Computed values

ZrSnO₄ (space group Pc, No. 7); PBEsol+U; computed electronic band gap: 2.95 eV
W3MoSe8 (space group Pmm2), -1% biaxial strain in the (010) plane; GFN1-xTB (tight binding); computed E_g (direct): 1.335 eV
Zn₂SeTe (space group P3m1, No. 156); PBEsol+U (remark: without LO-TO splitting); highest-frequency Γ mode without LO–TO splitting: 213 1/cm
eta-AuSn4 (space group Ccce), +0.5% biaxial strain in the (001) plane; r2SCAN; atomic volume: 25.7 Å3/atom [measured: unstrained AuSn4 (Aea2): volume 24.84 Å³/atom (diffraction)]
NaScZn₄As₄ (space group P2/m, No. 10); PET-OMat-S (machine-learned potential); wavenumber of the lowest-lying optical phonon at the Brillouin zone centre (negative if imaginary): 59.32 1/cm
CuCo4AlSe8 (space group F-43m), -0.5% uniaxial strain along [111]; PBE; total energy per atom referenced to zero strain: 0.182 meV atom⁻¹; σ (uniaxial, tension positive): -0.611 GPa
B2NP (space group R3m), -2% biaxial strain in the (0001) plane; LDA; total energy per atom referenced to zero strain: 11.97 meV atom⁻¹; direction-averaged in-plane stress σ_ip (positive for tension): -11.30 GPa
Li₂TaNbO₆ (space group R3, No. 146), -3% uniaxial strain along [0001], other dimensions held; PET-OMat-S (machine-learned potential); total energy per atom referenced to zero strain: 7.436 meV atom⁻¹; σ (uniaxial, tension positive): -7.370 GPa
GaVCGe (space group P3m1, No. 156); LDA; net magnetic moment μ: 0.19 μ_B/atom
SnSi₅Ge₆ (space group Pmm2, No. 25), -1.5% uniaxial strain along [010]; SevenNet-0 (machine-learned potential); atomic volume: 22.8 Å3/atom
Sb4Al2P3As3 (space group P3m1); PBEsol (remark: doubtful: the gap is so narrow that the bands may be crossed or inverted); computed E_g (direct): 0.225 eV
HfZr₂TiO₈ (space group P2, No. 3), +2.25% shear strain between [010] and [001]; MACE-MPA-0 (machine-learned potential); total energy per atom referenced to zero strain: 0.856 meV atom⁻¹; τ: 0.878 GPa
Sc₄InN₅ (space group R-3m, No. 166), -0.75% biaxial strain in the (10-10) plane; PET-MAD-S 1.6 (machine-learned potential); total energy per atom referenced to zero strain: 1.814 meV atom⁻¹; direction-averaged in-plane stress σ_ip (positive for tension): -3.474 GPa
Al₂PAs (space group R3m, No. 160); WC; speed of sound (shear waves, polycrystal): 3.737 km/s; elastic Debye temperature θ_D: 441.7 K
SnGeO₂ (space group Cm, No. 8); r2SCAN; reciprocal of the direction-averaged inverse hole effective mass: 1.032 mₑ
tetragonal W₅Si₃, +1% uniaxial strain along [001]; LDA; density of states N(E) averaged over approximately E_F ± 0.4 eV: 0.555 states/eV per atom; total energy per atom referenced to zero strain: 1.672 meV atom⁻¹; σ (uniaxial, tension positive): 3.283 GPa